Simulation summary

| crystal | space group | theory | result | experiment |
|---|---|---|---|---|
| CaInCl3 | R-3, rhombohedral | DFT-HSE06 | computed least direct gap 4.47 eV | - |
| CrO(OH) | Cmc21 | r²SCAN+rVV10 | computed least direct gap 2.55 eV | - |
| SrSnS2 | Pm, monoclinic | DFT-HSE06 | computed least direct gap 0.40 eV | - |
| Ca2(CN2)F2 | P21/m, monoclinic | DFT-HSE06 | computed least direct gap 5.85 eV; density 2.61 g/cm³ | - |
| BaHgO2 | R-3m, rhombohedral | r²SCANh | computed least direct gap 3.82 eV; density 6.47 g/cm³ | - |
| GeH | P63/mmc, hexagonal | HSE06+D3 | computed least direct gap 1.92 eV; density 3.02 g/cm³ | - |
| Ba3TiS5 | Pnma, orthorhombic | DFT-HSE06 | computed least direct gap 2.73 eV | - |
| BaH2 | P63/mmc | HSE06+D3 | computed least direct gap 2.69 eV; density 4.21 g/cm³; energy above competing phases 148 meV/atom | BaH2 (Pnma): density 4.21 g/cm³ (298 K) |
| Sn3S4 | R-3m, rhombohedral | DFT-HSE06 | computed least direct gap 1.28 eV | - |
| RaPoO3 | R3c, rhombohedral | r²SCAN+rVV10 | computed least direct gap 1.82 eV | - |
| Cs2TeSe2 | Cmc21, orthorhombic | r²SCAN+rVV10 | computed least direct gap 1.15 eV | - |
| NaHfF5 | Pnma | DFT-r2SCAN | computed least direct gap 8.07 eV | - |
| orthorhombic GeS | Pnma | DFT-HSE06 | computed least direct gap 1.70 eV; density 3.97 g/cm³ | smallest direct gap 1.6 eV (single crystal, room-temperature absorption), density 4.24 g/cm³ (orthorhombic) |
| LaHI2 | P63/mmc | DFT-HSE06 | computed least direct gap 4.06 eV | - |
| BN | Immm, orthorhombic | DFT-HSE06 | computed least direct gap 6.01 eV | BN (hexagonal layered, P63/mmc): smallest direct gap 6.36 eV (film, 300 K, photocurrent excitation spectroscopy) |
| SbPoCl | P63mc, hexagonal | HSE06+D3 | computed least direct gap 0.61 eV; density 6.74 g/cm³; energy above competing phases 18 meV/atom | - |